W2SSe3 (P3m1) | HSE06@PBE | calculated maximum bandgap in the neighbourhood of the Fermi energy 1.280 eV | calculated energy gap between occupied and unoccupied states 1.280 eV
tetragonal Cs$_2$HgF$_4$ (#139), under -1.5% of biaxial strain in the (001) plane (on the ordered crystal's own axes) | hybrid DFT (HSE06) | calculated maximum bandgap in the neighbourhood of the Fermi energy 3.575 eV | calculated energy gap between occupied and unoccupied states 3.575 eV
TiO2(B) (C2/m) | hybrid DFT (HSE06) | calculated maximum bandgap in the neighbourhood of the Fermi energy 4.296 eV | calculated energy gap between occupied and unoccupied states 4.296 eV; vs observed: band gap = 3.0 eV (TiO2 (B), n-type)
orthorhombic ordered W$_{0.5}$Mo$_{0.5}$Se$_2$ (#59) | HSE06@PBE | calculated maximum bandgap in the neighbourhood of the Fermi energy 1.349 eV | calculated energy gap between occupied and unoccupied states 1.349 eV; vs observed: W0.5Mo0.5Se2 (monolayer, P63/mmc): optical gap = 1.65 eV (monolayer, 12 K, photoluminescence)
trigonal Pb$_2$SnI$_6$ (#164) | DFT (LDA) | calculated maximum bandgap in the neighbourhood of the Fermi energy 1.787 eV | calculated energy gap between occupied and unoccupied states 1.787 eV
orthorhombic Y$_3$Sc$_4$GaN$_8$ (#47), neutral Va$_\text{N}$ (next to 2 Sc and 4 Y), 32-atom cell | DFT (r2SCAN) | calculated maximum bandgap in the neighbourhood of the Fermi energy 0.889 eV | calculated energy gap between occupied and unoccupied states 0.000 eV
scheelite HfGeO$_4$, neutral Va$_\text{O}$, 24-atom cell | DFT (PBE) | calculated maximum bandgap in the neighbourhood of the Fermi energy 2.757 eV | calculated energy gap between occupied and unoccupied states 2.757 eV
cubic SrTiO$_3$ (#221), Ta$_\text{Ti}$, 1 in 8 | DFT (PBE) | calculated maximum bandgap in the neighbourhood of the Fermi energy 1.975 eV | calculated energy gap between occupied and unoccupied states 0.000 eV; vs observed: undoped SrTiO3 (Pm-3m): band gap = 3.22 eV
tetragonal Sr$_2$ZrTiO$_6$ (#87), N$_\text{O}$ (4-fold site), 16.7% N | TPSS | calculated maximum bandgap in the neighbourhood of the Fermi energy 1.403 eV | calculated energy gap between occupied and unoccupied states 0.000 eV
orthorhombic Sc$_2$InN$_3$ (#71), neutral Va$_\text{N}$ (site 1 of 2), under +2.4% of biaxial strain in the (001) plane ({110} on the underlying cubic axes), 30-atom cell | DFT (PBE) | calculated maximum bandgap in the neighbourhood of the Fermi energy 0.936 eV | calculated energy gap between occupied and unoccupied states 0.000 eV
monoclinic Li$_2$CdSiO$_4$ (#12), neutral Va$_\text{O}$ (5-fold site), under -2.4% of biaxial strain in the (001) plane (on the ordered crystal's own axes), 24-atom cell | HSE06@PBE | calculated maximum bandgap in the neighbourhood of the Fermi energy 2.047 eV | calculated energy gap between occupied and unoccupied states 2.047 eV
α-quartz GeO2 (P3221) | HSE06@PBE | calculated maximum bandgap in the neighbourhood of the Fermi energy 5.045 eV | calculated energy gap between occupied and unoccupied states 5.045 eV; vs observed: band gap = 6.6 eV (hexagonal, quartz type)
trigonal In$_2$GaAlP$_4$ (#156) | HSEsol | calculated maximum bandgap in the neighbourhood of the Fermi energy 1.380 eV | calculated energy gap between occupied and unoccupied states 1.380 eV; vs observed: Al0.25Ga0.25In0.5P (alloy, F-43m): band gap = 2.25 eV (disordered alloy, at direct-indirect crossover composition)
orthorhombic Sc$_2$AlN$_3$ (#71), Ti$_\text{Sc}$, 1 in 10 | DFT (r2SCAN) | calculated maximum bandgap in the neighbourhood of the Fermi energy 0.776 eV | calculated energy gap between occupied and unoccupied states 0.000 eV
triclinic Ti$_2$NbVO$_8$ (#1), Co$_\text{Ti}$ (site 2 of 2), 1 in 6 | DFT (LDA) (remark: doubtful: the moment doesn't fit the electron count, so bands are partly filled on this k-mesh) | calculated maximum bandgap in the neighbourhood of the Fermi energy 0.371 eV | calculated energy gap between occupied and unoccupied states 0.000 eV
Mg2SnSe3 (Immm) | hybrid DFT (HSE06) | calculated maximum bandgap in the neighbourhood of the Fermi energy 1.257 eV | calculated energy gap between occupied and unoccupied states 1.257 eV
trigonal ordered Mg$_{0.5}$Zn$_{0.5}$O (#156) | hybrid DFT (HSE06) | calculated maximum bandgap in the neighbourhood of the Fermi energy 3.346 eV | calculated energy gap between occupied and unoccupied states 3.346 eV; vs observed: Mg0.5Zn0.5O (alloy): band gap = 4.5 eV (film)
BiSbSe$_2$Te, two-dimensional (2D) nanosheet | HSE03 | calculated maximum bandgap in the neighbourhood of the Fermi energy 1.199 eV | calculated energy gap between occupied and unoccupied states 1.199 eV
tetragonal Ga$_2$AlPAs$_2$ (#119), Si$_\text{Al}$, 1 in 5 | PBE+D3(BJ) | calculated maximum bandgap in the neighbourhood of the Fermi energy 1.315 eV | calculated energy gap between occupied and unoccupied states 0.000 eV
trigonal InAl$_5$P$_6$ (#156), neutral Va$_\text{Al}$ (site 1 of 5), 48-atom cell | RPBE (remark: doubtful: the moment doesn't fit the electron count, so bands are partly filled on this k-mesh) | calculated maximum bandgap in the neighbourhood of the Fermi energy 0.944 eV | calculated energy gap between occupied and unoccupied states 0.000 eV
InGaAlN3 (Cm), under +1.5% of biaxial strain in the (11-20) plane | DFT (PBE) | calculated maximum bandgap in the neighbourhood of the Fermi energy 1.086 eV | calculated energy gap between occupied and unoccupied states 1.086 eV
tetragonal InGa$_2$P$_3$ (#119), Pb$_\text{In}$, 1 in 5 | DFT (r2SCAN) | calculated maximum bandgap in the neighbourhood of the Fermi energy 0.936 eV | calculated energy gap between occupied and unoccupied states 0.137 eV
In2AlGaO6 (P-6m2), neutral O vacancy (next to 3 Ga), 30-atom cell | HSE06@PBE | calculated maximum bandgap in the neighbourhood of the Fermi energy 2.461 eV | calculated energy gap between occupied and unoccupied states 2.461 eV
monoclinic ordered Ga$_{0.6}$Al$_{0.4}$P (#8), neutral Al$_\text{Ga}$ (site 1 of 3), 30-atom cell | DFT (PBEsol) | calculated maximum bandgap in the neighbourhood of the Fermi energy 1.378 eV | calculated energy gap between occupied and unoccupied states 1.378 eV